Calculated properties

tetragonal MnPdN₂ in I4̄2d, no. 122, -2.4% uniaxial strain along [100] by GGA-PBEsol -> density of states within about 0.2 eV of the Fermi level 0.715 states/eV per atom, energy relative to the unstrained cell 1.188 meV/atom, uniaxial stress, positive in tension -1.845 GPa
trigonal Ge₆SSe₃Te₂ in P3m1, no. 156, +3% biaxial strain in the (0001) plane, other dimensions held by HSE06 -> mean electron mass 0.26 electron masses
monoclinic Sn₂H₂Cl₄ in P2₁/c, no. 14 by rVV10 -> volume 24.5 Å³ per atom
monoclinic C₆H₈O₂ in C2/c, no. 15, at 2 GPa by rVV10 -> volume 7.9 Å³ per atom [observed: C6H8O2 (C2/c) at ambient pressure: volume = 9.31 Å³/atom (150 K, diffraction)]
orthorhombic V₂Cu₃Pd₃ in Fmmm, no. 69 by MACE-MPA-0 (machine-learned potential) -> bulk modulus 152 GPa
orthorhombic V₃B₄ in Immm, no. 71, at 2 GPa by r²SCAN -> longest distance from B to its first shell of neighbours 1.752 Å, change in volume -0.680 %
orthorhombic Y₄PtGa₃ in Imm2, no. 44, at 0.5 GPa by mBEEF -> density of states within about 0.2 eV of the Fermi level 0.644 states/eV per atom
NbRuCo in P63/mmc by GGA-PBEsol -> lowest optical phonon at the zone centre (negative if imaginary) 123.0 cm⁻¹
tetragonal MgCdSn₂Sb₄ in I4̄, no. 82 by PET-OMAD-S (machine-learned potential) -> lowest optical phonon at the zone centre (negative if imaginary) 33.00 cm⁻¹
monoclinic ZrPt₂Se₅Te in Cm, no. 8 by rev-vdW-DF2 -> volume 24.1 Å³ per atom
L12 Pd₃Sn in Pm3̄m, no. 221, +3% biaxial strain in the (111) plane, other dimensions held by r²SCAN -> mean distance to the nearest neighbour 2.862 Å, shortest distance from Sn to its first shell of neighbours 2.862 Å, longest distance from Sn to its first shell of neighbours 2.919 Å
Sc6TeSe in Amm2 by AM05 -> density of states within about 0.2 eV of the Fermi level 1.167 states/eV per atom
orthorhombic Zr₃Co₄Ge₂Si₂ in Immm, no. 71 by HISS -> calculated band gap 0.00 eV
FeHf2Si2 in P4/mbm by OFR2 -> density of states within about 0.2 eV of the Fermi level 0.617 states/eV per atom
VMoNbS6 in Cm by r²SCAN+D3(BJ) -> density of states within about 0.2 eV of the Fermi level 0.353 states/eV per atom
hexagonal Y₃RuZn₃Ge₂ in P6̄2m, no. 189 by optB86b-vdW -> density of states within about 0.2 eV of the Fermi level 0.483 states/eV per atom
TaW2Pt in Fm-3m by r²SCAN -> density of states within about 0.2 eV of the Fermi level 1.214 states/eV per atom, mean Fermi velocity 2.645 10⁵ m/s
monoclinic Cd₆S₂SeTe₃ in Cm, no. 8, -2% biaxial strain in the (001) plane by MS2 -> hole mass (harmonic mean over directions) 0.214 m_e, energy relative to the unstrained cell 4.778 meV/atom, mean in-plane stress, positive in tension -1.109 GPa
triclinic C₁₀H₆N₂O₄ in P1̄, no. 2 by r²SCAN+D4 -> calculated smallest direct gap 2.270 eV
orthorhombic germanium monosulfide in Amm2, no. 38 by rev-vdW-DF2 -> density of states within about 0.2 eV of the Fermi level 0.066 states/eV per atom
HfZrB4 in P6/mmm, -2% biaxial strain in the (10-10) plane by PET-OMat-S (machine-learned potential) -> volume 9.8 Å³ per atom
rhombohedral Mg₂HgZnS₄ in R3m, no. 160, R3m order with 30% unlike pairs by GGA-PBEsol -> calculated band gap 0.97 eV
orthorhombic TiNiCu₄Al₂ in Pmmm, no. 47, +2% biaxial strain in the (010) plane, other dimensions held by HSEsol -> density of states within about 0.2 eV of the Fermi level 0.426 states/eV per atom
Sc6ZnTe2 in P-62m by r²SCAN -> volume 22.4 Å³ per atom